| compound | symmetry | case | observed | theory | mean atomic volume [Å3/atom] |
|---|---|---|---|---|---|
| calcium fluoride (CaF2) | No. 136 | - | CaF2 (Fm-3m): volume = 13.59 Å³/atom (diffraction) | r2SCAN meta-GGA | 16 |
| Hf-Cr-Fe compound HfCrFe2 | No. 123 | -3.6% [001] uniaxial strain | - | GGA-PBE | 13 |
| spinel zinc gallate | No. 227 | - | - | GFN1-xTB (tight binding) | 12 |
| nickel(II) sulfide (NiS) | No. 194 | - | NiS (R3m): volume = 13.96 Å³/atom (diffraction) | GGA-PBEsol | 15 |
| In2Ga6Te3Se5 | No. 156 | at 2 GPa | - | vdW-DF-cx | 27 |
| CsCl-type SiRu | Pm-3m | - | - | optB88-vdW | 13 |
| W3MoSe8 | Pmm2 | -3% uniaxial strain along [010] | - | PBE+D3(BJ) | 19 |
| Ga2NP | No. 187 | - | - | PBE+D3(BJ) | 20 |